Calculated properties

[PET-OMAD-S (machine-learned potential)] orthorhombic silicon dioxide in Ima2: cell volume per atom = 18 Å^3/atom [measured: SiO2 (P3121): volume = 12.62 Å³/atom (diffraction)]
[GGA-PBEsol] rhombohedral ZnSc2O4 in R3m: cell volume per atom = 12 Å^3/atom
[rev-vdW-DF2] monoclinic selenium in P21/c: cell volume per atom = 29 Å^3/atom [measured: volume = 29.25 Å³/atom (150 K, diffraction)]
[LAK] LaPt5 in P6/mmm: cell volume per atom = 20 Å^3/atom [measured: volume = 18.42 Å³/atom (diffraction)]
[PET-MAD-S 1.6 (machine-learned potential)] monoclinic SiGe2N4 in P21/m: cell volume per atom = 12 Å^3/atom
[PET-OMat-S (machine-learned potential)] TiWAlC in P-6m2, at 8 GPa: cell volume per atom = 13 Å^3/atom
[MACE-MPA-0 (machine-learned potential)] trigonal Co3NiSiPb in P3m1, -1.5% uniaxial strain along [0001]: cell volume per atom = 13 Å^3/atom
[vdW-DF-C09] orthorhombic Ag2AuBr3 in Cmcm: cell volume per atom = 24 Å^3/atom
[SevenNet-l3i5 (machine-learned potential)] rhombohedral lithium bismuthate in R-3c, -3% biaxial strain in the (0001) plane: cell volume per atom = 12 Å^3/atom
[PET-OMAD-S+D3(BJ) (machine-learned potential)] monoclinic Cd2Y2RbKAs4 in Cm, -1.5% biaxial strain in the (001) plane: cell volume per atom = 25 Å^3/atom
[PET-OMAD-S (machine-learned potential)] rhombohedral AgLi2 in R3m: cell volume per atom = 17 Å^3/atom
[SevenNet-l3i5 (machine-learned potential)] orthorhombic Ge2ZrSiO6 in Pmm2: cell volume per atom = 13 Å^3/atom
[GFN1-xTB (tight binding)] rhombohedral Ga5InN6 in R3, +1.6% biaxial strain in the (11-20) plane: cell volume per atom = 14 Å^3/atom
[PET-OMAD-S (machine-learned potential)] monoclinic W2NbTa2C5 in C2/m: cell volume per atom = 11 Å^3/atom
[PW91] hexagonal PbZr2O3 in P-6m2, at 9 GPa: cell volume per atom = 14 Å^3/atom
[r2SCAN meta-GGA] monoclinic Pb2SeTe in Pm: cell volume per atom = 32 Å^3/atom